Calculated properties

Compound; Space group; System; Method; Remark; Result; lab value
Y6TeO12; R-3; -; r2SCAN; -; "298 K rms displacement ⟨u_c²⟩^(1/2) of yttrium atoms 0.062 angstrom; √⟨u_⊥c²⟩ of Y at 298 K 0.064 angstrom; 298 K rms displacement ⟨u_c²⟩^(1/2) of tellurium atoms 0.051 angstrom; √⟨u_⊥c²⟩ of Te at 298 K 0.052 angstrom; 298 K rms displacement ⟨u_c²⟩^(1/2) of oxygen atoms 0.075 angstrom; √⟨u_⊥c²⟩ of O at 298 K 0.077 angstrom"; -
InAs3O9; Cc; conduction electrons; HSE06 + spin-orbit coupling; -; "Seebeck coefficient (1e+18 cm⁻³ doping, 900 K) -539 uV/K; Seebeck coefficient (1e+19 cm⁻³ doping, 900 K) -342 uV/K; Seebeck coefficient (1e+20 cm⁻³ doping, 900 K) -160 uV/K"; -
MgNbOsAl; F-43m; at 600 kelvin; r2SCAN; -; "κ_ph 6.6 W/m-K; lattice thermal conductivity κ_pure of isotopically pure material 6.7 W/m-K; lattice thermal conductivity at a crystallite size of 100 nm 5.0 W/m-K; lattice thermal diffusivity (D_lat) 2.6 mm²/s; isochoric volumetric heat capacity 2.59 MJ/(m³ K); heat-capacity-weighted anharmonic phonon linewidth as a percentage of frequency 1.3"; -
InWO2; C2/m; -; r²SCAN+U; without LO-TO splitting; ω_max(Γ) 474 cm-1; -
chalcopyrite BeSnAs2; -; conduction electrons; HSE06 + spin-orbit coupling; -; "maximum S²σ/τ at 300 K 16 ×10¹⁰ W/(m K² s); maximum S²σ/τ at 600 K 59 ×10¹⁰ W/(m K² s); maximum S²σ/τ at 900 K 110 ×10¹⁰ W/(m K² s)"; -
ZrSe2; R-3m; -; HSE06 + spin-orbit coupling; -; "Seebeck coefficient at zero doping and 600 K with 1/τ(E) ∝ DOS(E) 337 uV/K; Seebeck coefficient at zero doping and 900 K with 1/τ(E) ∝ DOS(E) 173 uV/K"; -
KZnAs; P6_3/mmc; -; r²SCAN+rVV10; -; V/N 26 A^3/atom; volume = 26.43 Å³/atom (diffraction)
BiSc2MoO8; Cmmm; -; r2SCAN; -; "shortest Mo–O bond length 1.92 angstrom; shortest Sc–O bond length 2.07 angstrom; shortest Bi–O bond length 2.12 angstrom"; -
BaCu2(PO4)2; P-1; -; r²SCAN and HSE06; -; low-frequency dielectric constant 8; -
CuO; P42/mmc; -; r2SCAN; -; "relative change in cell parameter a (%) for a relative volume change of 1% 0.44; percentage lattice strain Δc/c at 1% volume dilatation 0.11"; -
BiScSe3; R3m; -; r²SCAN + spin-orbit coupling; The undoped crystal's own electrons and holes change the coefficient by 10 μV/K or more up to 10¹⁸ per cm³ at 600 K and up to 10¹⁹ at 900 K, and the second set's often at heavier doping and lower temperature too. Those values hang on the gap, and on giving electrons and holes the same relaxation time. r2SCAN usually makes a gap too narrow. HSE06 gives these bands a gap of 0.65 eV; "σ_a/τ (undoped, 300 K) 4.2e-05 ×10¹⁸ per Ω m s; σ_a/τ (undoped, 600 K) 0.019 ×10¹⁸ per Ω m s; σ_a/τ (undoped, 900 K) 0.20 ×10¹⁸ per Ω m s; undoped electrical conductivity over relaxation time along the c axis at 300 K 4.6e-05 ×10¹⁸ per Ω m s; undoped electrical conductivity over relaxation time along the c axis at 600 K 0.016 ×10¹⁸ per Ω m s; undoped electrical conductivity over relaxation time along the c axis at 900 K 0.14 ×10¹⁸ per Ω m s"; -
ordered Mg0.5Cd0.5O; Pmmn; -; r2SCAN; -; "electron Fröhlich coupling constant 1.41; polaron binding energy for electrons 88 meV; electron polaron effective mass 0.34 mₑ; Fröhlich α (holes) 3.80; stabilisation energy of the hole polaron 247 meV; average energy of the polar longitudinal-optic modes 61 meV"; -
Ba3Mg2Cu2P4; P-3m1; holes; r²SCAN + spin-orbit coupling; The undoped crystal's own electrons and holes change the coefficient by 10 μV/K or more up to 10¹⁸ per cm³ at 300 K, up to 10¹⁹ at 600 K and up to 10²⁰ at 900 K, and the second set's often at heavier doping and lower temperature too. Those values hang on the gap, and on giving electrons and holes the same relaxation time. r2SCAN usually makes a gap too narrow. HSE06 gives these bands a gap of 0.72 eV; "Seebeck coefficient (1e+18 cm⁻³ doping, 600 K) 92 uV/K; Seebeck coefficient (1e+19 cm⁻³ doping, 600 K) 203 uV/K; Seebeck coefficient (1e+20 cm⁻³ doping, 600 K) 143 uV/K; Seebeck coefficient (1e+21 cm⁻³ doping, 600 K) 54 uV/K"; -
NiAuF; Pmn2_1; -; r2SCAN; without LO-TO splitting; ω_max(Γ) 444 cm-1; -
Sr2Bi2Se5; P-3m1; at 300 kelvin; r²SCAN+rVV10; -; "upper cut-off frequency enclosing 50% of the integrated spectral thermal conductivity κ(ω) 40 cm-1; upper cut-off frequency enclosing 90% of the integrated spectral thermal conductivity κ(ω) 120 cm-1"; -
Ca4O3F2; C2/m; conduction electrons; HSE06 + spin-orbit coupling; -; "(S²σ/τ)_max at T = 300 K subject to abs(S) ≥ 100 μV/K 3.1 ×10¹⁰ W/(m K² s); (S²σ/τ)_max at T = 600 K subject to abs(S) ≥ 100 μV/K 8.8 ×10¹⁰ W/(m K² s); (S²σ/τ)_max at T = 900 K subject to abs(S) ≥ 100 μV/K 21 ×10¹⁰ W/(m K² s)"; -
ordered BaSe0.25S0.75; P2/m; at 600 kelvin; r²SCAN+rVV10; -; "lattice thermal conductivity κ_L in the a direction 1.8 W/m-K; lattice thermal conductivity along [010] 1.9 W/m-K; c-axis lattice thermal conductivity 2.1 W/m-K"; -
PtP2O6F2; P-3; at 300 K; r²SCAN+rVV10; -; "median phonon group velocity (heat-carrying modes, κ_max direction) 2.6 km s⁻¹; median heat-carrier lifetime in the most thermally conductive direction 18 ps"; -
ordered In0.5Al0.5S; C2/c; -; r²SCAN + spin-orbit coupling; The undoped crystal's own electrons and holes change the coefficient by 10 μV/K or more up to 10¹⁸ per cm³ at 600 K and up to 10¹⁹ at 900 K, and the second set's often at heavier doping and lower temperature too. Those values hang on the gap, and on giving electrons and holes the same relaxation time. r2SCAN usually makes a gap too narrow. HSE06 gives these bands a gap of 0.92 eV; "thermoelectric power of the undoped crystal along its lowest-resistivity direction at 600 K -192 uV/K; thermoelectric power of the undoped crystal along its lowest-resistivity direction at 900 K -146 uV/K; undoped Seebeck coefficient along the second-best conducting direction at 600 K -154 uV/K; undoped Seebeck coefficient along the second-best conducting direction at 900 K -81 uV/K; intrinsic Seebeck coefficient along the least conductive principal axis at 600 K -52 uV/K; intrinsic Seebeck coefficient along the least conductive principal axis at 900 K -32 uV/K"; -
CoRu7; P-6m2; at 600 kelvin; r2SCAN; -; "median mean free path of heat-carrying phonons 12 nm; median v_g of heat-carrying phonons 2.3 km s⁻¹; median lifetime of heat-carrying phonons 5.9 ps"; -
Mn3CrO8; P6_3mc; at 600 kelvin; r²SCAN+U; -; "median mean free path of heat-carrying phonons 34 nm; median v_g of heat-carrying phonons 4.0 km s⁻¹; median lifetime of heat-carrying phonons 8.4 ps"; -
LaInOSe2; P4/nmm; electrons; HSE06 + spin-orbit coupling; -; "Seebeck coefficient (1e+18 cm⁻³ doping, 600 K) -600 uV/K; Seebeck coefficient (1e+19 cm⁻³ doping, 600 K) -402 uV/K; Seebeck coefficient (1e+20 cm⁻³ doping, 600 K) -214 uV/K; Seebeck coefficient (1e+21 cm⁻³ doping, 600 K) -105 uV/K"; -
Sc6InS4; Cmcm; -; r2SCAN; -; "v_F,rms 0.26 ×10⁶ m/s; ħω_ln 18 meV; α²F(ω)/ω-weighted RMS phonon energy 22 meV; EPC constant λ × second moment of the phonon energy ⟨ω²⟩ 190 meV²; median phonon energy weighted by α²F(ω)/ω 19 meV; highest phonon energy ħω_max 47 meV"; -
Ba2ZnAs2; Ibam; at 300 K; r²SCAN+rVV10; -; "third-order anharmonic force in classically sampled thermal configurations as a percent of the harmonic force 21; 100 × τ_4ph⁻¹/τ_total⁻¹ for heat-carrying modes 5; percentage of lattice thermal conductivity from wave-like tunnelling 7"; -